Simulation summary

| compound | space group | case | functional | remark | average volume per atom [Å³/atom] | measured |
|---|---|---|---|---|---|---|
| CeSn | P6₃/mmc | - | r²SCAN | - | 33.2 | - |
| Rb₂SnBr₂I₂ | I4/mmm | - | GGA-PBEsol | - | 42.6 | - |
| NbCo₄Pt | F-43m | -1.5% biaxial strain in the (001) plane | r²SCAN | doubtful | 12.4 | - |
| Co₄Ni₃ | Cm | - | PET-OMat-S (machine-learned potential) | - | 10.8 | - |
| Y₄AuAl₃ | Pmm2 | - | PET-OMat-S (machine-learned potential) | - | 24.6 | - |
| Sc₂Al₃BN₆ | R3 | +1% biaxial strain in the (0001) plane | r²SCAN | - | 10.8 | - |
| ZrNi₂Al₅ | I4/mmm | - | PET-OMat-S (machine-learned potential) | - | 14.7 | - |
| CuO | P42/mmc | - | GGA-PBEsol | - | 10.8 | CuO (C2/c): volume = 9.85 Å³/atom (diffraction) |
| Y₅Si₃ | P6₃/mcm | - | SevenNet-0 (machine-learned potential) | - | 24.7 | - |
| Ta5Mn4Rh | P4/mmm | - | HSE | - | 14.5 | - |
| SrLiAs | P6₃/mmc | - | r²SCAN | - | 23.8 | SrLiAs (Pnma): volume = 23.13 Å³/atom (295 K, diffraction) |
| GaAl4P4As | R3m | - | r²SCAN | - | 20.9 | - |
| Y₂AuCu | Fm-3m | - | r²SCAN | - | 22.0 | - |
| InGa₅BAs₇ | R3m | - | r²SCAN | - | 22.3 | - |
| V₂CoIrSi₂ | P-4m2 | -2% uniaxial strain along [110] | GGA-PBEsol | - | 14.1 | - |
| Nb2Te9 | C2/c | - | r2SCAN+D3(BJ) | - | 32.6 | - |